{"compound": "Ca2STe", "space_group": "P4/mmm", "method": "DFT-PBEsol", "volume per atom [A^3/atom]": 27.0}
{"compound": "Zn2HgCdTe4", "space_group": "R3m", "method": "PET-MAD-S 1.6+D3(BJ) (machine-learned potential)", "volume per atom [A^3/atom]": 31.2}
{"compound": "Lu2O3", "space_group": "C2/m", "method": "DFT-PBEsol", "volume per atom [A^3/atom]": 12.7, "experiment": "Lu2O3 (I213): volume = 14.02 Å³/atom (diffraction)"}
{"compound": "Al3MgBa", "space_group": "I-4m2", "method": "PET-OMAD-S (machine-learned potential)", "volume per atom [A^3/atom]": 24.5}